Crystal & Space group & Method & Volume per atom [Å³ per atom] & measured \\
\hline
rhombohedral Ca$_{6}$SiGeN$_{6}$ & R3, No. 146 & r2SCAN meta-GGA & 15.8 & - \\
tetragonal Bi$_{3}$O$_{4}$Cl & P4/mmm, No. 123 & r2SCAN meta-GGA & 17.5 & Bi3O4Cl (C2/c): volume 18.66 Å³/atom (293 K, diffraction) \\
HgZnSSe & Pm & PET-MAD-S 1.6 (machine-learned potential) & 24.3 & - \\
trigonal Sr$_{2}$Ag$_{6}$In & P$\bar{3}$m1, No. 164 & OFR2 & 22.5 & - \\